PET-OMat-S (machine-learned potential) predicts that Sn₃VS₂Se₆ [P3m1] (remark: doubtful: it includes the strain energy of another functional's geometry) has a formation enthalpy of -0.38 eV atom⁻¹.
SevenNet-0 (machine-learned potential) predicts that SmAuGe [Cmc21] (-3% biaxial strain in the (0001) plane, other dimensions held) has a strain energy of 30.64 meV atom⁻¹ and a mean in-plane stress (negative in compression) of -8.010 GPa.
DFT-PBEsol predicts that In₇PAs₄Sb₂ [R3m] ((10-10)-plane biaxial strain: +3%) has a volume per atom of 30.6 Å³ per atom.
DFT-HSE06 gives MnRhCoSi [F-43m] ((001)-plane biaxial strain: -2%) a magnetic moment of 1.26 μB/atom.
DFT-HSE06 gives Hf4Ag3PdCu4 [Amm2] a density of electronic states g(E) within roughly 0.4 eV on either side of the Fermi level of 0.330 states/eV per atom.
DFT-r2SCAN predicts that NaBaAgSnS₄ [I-4] has an elastic stiffness constant C33 of 48.21 GPa, an elastic stiffness constant C44 of 15.31 GPa, a Poisson's ratio νH in the Hill approximation of 0.342, an aggregate compressional wave velocity VP of 3.790 km s⁻¹, a polycrystalline transverse sound velocity of 1.858 km s⁻¹ and a Debye temperature derived from elastic moduli of 209.9 K.
PET-OMat-S (machine-learned potential) predicts that Y₂ScZn₆Al₆ [Fmmm] has a volume per atom of 18.2 Å³ per atom.
DFT-PBEsol predicts that IrAuCu₄ [Pmmm] has a theoretical density of 13.87 g/cm^3, an average distance from each atom to its closest neighbor of 2.589 Å, a cell parameter a of 2.669 Å, a c lattice constant of 8.023 Å and a mean Ir-site bond distance (CN = 12) of 2.606 Å.
DFT-r2SCAN predicts that Pt₂Si₃ [P6₃/mmc] (external pressure of 8 GPa) has a cell parameter a of 3.852 Å, a c lattice constant of 11.89 Å, a theoretical density of 10.31 g/cm^3, an average distance from each atom to its closest neighbor of 2.431 Å, a minimum distance from Pt to its nearest neighbors of 2.390 Å and a maximum first-shell bond length around platinum of 2.675 Å. When Pt2Si3 (P63/mmc) is measured, a = 3.841, c = 11.924 Å (film, X-ray diffraction).
DFT-HSE06 gives CrIn [Fd-3m] a magnetic moment of 0.00 μB/atom.
DFT-PBEsol predicts that WFe₆Ir [P4/mmm] (remark: doubtful) has a magneto-crystalline anisotropy energy per atom (positive values indicate an easy axis) of -0.830 meV atom⁻¹ and a MCA energy density (+ easy axis, − easy plane) of -11.07 MJ/m³.
WC predicts that NaAlGeSe4 [I-4] has a volume per atom of 26.4 Å³ per atom.
DFT-r2SCAN gives Al3Mo5 [Imm2] a volume per atom of 15.3 Å³ per atom.
AM05 gives CdRuNi2C [P4/mmm] a density of electronic states g(E) within roughly 0.2 eV on either side of the Fermi level of 0.438 states/eV per atom.
SevenNet-0 (machine-learned potential) gives RbAgF₃ [I4/mcm] a formation enthalpy of -1.84 eV atom⁻¹.
DFT-PBEsol gives CoPt [P-3m1] ((0001)-plane biaxial strain: +0.5%) a magnetic moment of 1.05 μB/atom. In the lab, unstrained CoPt (tetragonal, P4/mmm) shows a saturation moment per atom of 1.18 μB (low temperature).
PET-MAD-S 1.6+D3(BJ) (machine-learned potential) predicts that cinnabar CdTe [P3121] (+3.6% shear strain between [11-20] and [0001]) has a strain energy of 2.071 meV atom⁻¹ and a tangential stress of 0.622 GPa.
DFT (LDA) gives Ni₂CoAl₃ [P4/mmm] a density of electronic states g(E) within roughly 0.2 eV on either side of the Fermi level of 0.483 states/eV per atom.
DFT-HSE06 gives TiNb₂Cu [P4mm] a calculated energy band gap of 0.00 eV.
vdW-DF-C09 gives Pd₄In₃Sn₂Sb [P3m1] a volume per atom of 21.4 Å³ per atom.
DFT-PBEsol predicts that NiAgAl₃ [Cm] has a calculated energy band gap of 0.00 eV.
DFT-r2SCAN predicts that Na3AsSe3 [R3c] has a volume per atom of 25.0 Å³ per atom.
r²SCAN+D3(BJ) predicts that C₁₀H₂CuF₁₂O₄ [P-1] (external pressure of 2 GPa) has a frequency of the lowest Γ-point optical mode (negative values denote imaginary frequencies) of 39.37 cm⁻¹.
PET-OMat-S (machine-learned potential) gives AuCuSb [F-43m] a frequency of the lowest Γ-point optical mode (negative values denote imaginary frequencies) of 77.28 cm⁻¹.